Simulation summary

formula	symmetry	system	method	remark	result	observed
Mg-La-Cu compound MgLaCu2	Fm-3m, cubic	+3.6% biaxial strain in the (111) plane	HSE12s	without LO-TO splitting	highest phonon wavenumber at q = 0 (without LO–TO splitting) 226 cm-1	-
Li2AlInSe4 (lithium aluminum indium selenide)	I-4, tetragonal	-	HSE06	-	m_e* 0.28 m_0	-
Sn2SiGeO8	I-4m2, tetragonal	-	SevenNet-0 (machine-learned potential)	-	formation energy -1.84 eV per atom	-
Mn-Pd-Ni compound MnPdNi4	F-43m, cubic	-	vdW-DF-cx	-	cell volume per atom 11.8 Å³/atom	-
Mo2W2Si7Ge	I4mm, tetragonal	at 4.5 GPa	optPBE-vdW	-	cell volume per atom 13.7 Å³/atom	-
Ti-V-Ga-Al compound TiVGaAl	Pmmm, orthorhombic	-	HSE06	-	calculated bandgap 0.00 eV	-
Y6AsPSe4	C2/m, monoclinic	-	HSE12s	-	density of states within about 0.4 eV of the Fermi energy 0.358 states/eV per atom; mixing enthalpy with respect to P-3m1 Y3PSe2 and P-3m1 Y3AsSe2 0.460 meV atom⁻¹	-
wurtzite-derived Mg2PN3	-	-	r²SCAN	-	bulk modulus K 166 GPa	-
Na2Li2SrP2 (sodium lithium strontium phosphide)	R-3m, rhombohedral	-	MACE-MPA-0 (machine-learned potential)	without LO-TO splitting	highest phonon wavenumber at q = 0 (without LO–TO splitting) 352 cm-1	-
BiLaNa2Se3S	Pm, monoclinic	-	PBEsol	-	static dielectric constant κ 30.6	-
Nb-W-Mo compound NbW2Mo9	Immm, orthorhombic	+1.5% biaxial strain in the (010) plane	r²SCAN	-	frequency of the lowest Γ-point optical mode (negative values denote imaginary frequencies) 134.6 cm-1	-
CaBeZn2S4 (calcium beryllium zinc sulfide)	P3m1, trigonal	-	HSE06	-	frequency of the lowest Γ-point optical mode (negative values denote imaginary frequencies) 20.31 cm-1	-
Mg-Ag-Al compound MgAg2Al2	C2/m, monoclinic	at 4.5 GPa	SCAN+rVV10	-	cell volume per atom 16.3 Å³/atom	-
Zr-Nb-Mo compound ZrNb2Mo	P4/mmm, tetragonal	-	PBEsol	-	frequency of the lowest Γ-point optical mode (negative values denote imaginary frequencies) 117.2 cm-1; phonon-limited in-plane resistivity ρ_ab at 300 K 19.78 μΩ cm; c-axis ρ_e-ph at 300 K 27.21 μΩ cm; electron-phonon mass enhancement parameter λ 0.746; average distance an electron travels between collisions at 300 K 3.432 nm	-
Cu3As (copper arsenide)	Pm-3m, cubic	-	PBEsol	-	cell volume per atom 23.0 Å³/atom	Cu3As (P-3c1): volume = 13.48 Å³/atom (diffraction)
D022 Ni3Mo	-	-	PBEsol	-	bulk modulus K 260 GPa	-
In4Al2NSb5	Pm	-	r²SCAN	-	formation energy -0.08 eV per atom	-
Zr2Si	I4/mcm	-1.6% biaxial strain in the (001) plane	r²SCAN	-	a-axis length 6.522 angstrom; unit cell dimension c 5.352 angstrom; theoretical density 6.142 g cm⁻³; ⟨d_NN⟩ 2.759 angstrom; d_min(Si–first shell) 2.676 angstrom; d_max from Si to its first coordination shell 2.800 angstrom	unstrained Zr2Si (CuAl2 type (C16), I4/mcm): a = 6.612, c = 5.294 Å (X-ray diffraction); unstrained Zr2Si (I4/mcm): density = 5.99 g/cm³
HgNa2SiTe4	I-42m, tetragonal	-	HSE06	-	frequency of the lowest Γ-point optical mode (negative values denote imaginary frequencies) 28.43 cm-1	-
W-Ir-Zn compound W2Ir3Zn	P4/mmm, tetragonal	-	HISS	-	calculated bandgap 0.00 eV	-
ZrSSe	P3m1, trigonal	+3% biaxial strain in the (0001) plane, other dimensions held	HSE06+D3(BJ)	-	calculated bandgap 1.59 eV	ZrSSe (P-3m1): band gap = 1.46 eV (single crystal, n-type, approximate)
Cs2ThAu2Se4 (cesium thorium gold selenide)	C2/m, monoclinic	-	r²SCAN	-	cell volume per atom 33.4 Å³/atom	-
MgBaS2O8	R-3, rhombohedral	-1.2% biaxial strain in the (10-10) plane	HSE12	-	calculated direct gap E_g,dir 8.865 eV	-
AlGa2NiIr2Ti3	Amm2, orthorhombic	-	SevenNet-0 (machine-learned potential)	-	G_Hill 29.50 GPa; Young's modulus E in the Hill approximation 82.74 GPa; Poisson's ratio ν_H in the Hill approximation 0.402; longitudinal sound speed in the polycrystalline material 4.388 km s⁻¹; speed of sound (shear waves, polycrystal) 1.774 km s⁻¹; elastic Debye temperature θ_D 243.4 K	-